tetragonal Bi$_4$S$_5$ [I4/m] by r²SCAN+rVV10 -> mean atomic volume 27.1 A^3/atom
orthorhombic Mn$_2$NSe [Cmcm] by r²SCAN -> mean atomic volume 16.6 A^3/atom
tetragonal Sr$_3$FeWMoO$_9$ [P4mm] by r²SCAN -> mean atomic volume 12.6 A^3/atom
orthorhombic Cs$_2$Cd$_3$Te$_4$ [Ibam] by r²SCAN -> mean atomic volume 39.5 A^3/atom [observed: volume = 37.08 Å³/atom (diffraction)]
rhombohedral (NF$_3$)(CF$_4$) [R3m] by HSE06+D3 -> mean atomic volume 17.0 A^3/atom
tetragonal Ba$_6$Pb$_{10}$Zr$_5$O$_{16}$S$_{10}$ [I4/mmm] by r²SCAN -> mean atomic volume 20.2 A^3/atom
W2Tc5Ge2 [I4mm] by r²SCAN -> mean atomic volume 14.5 A^3/atom
ScPt2In [Fm-3m] by GGA-PBEsol -> mean atomic volume 17.2 A^3/atom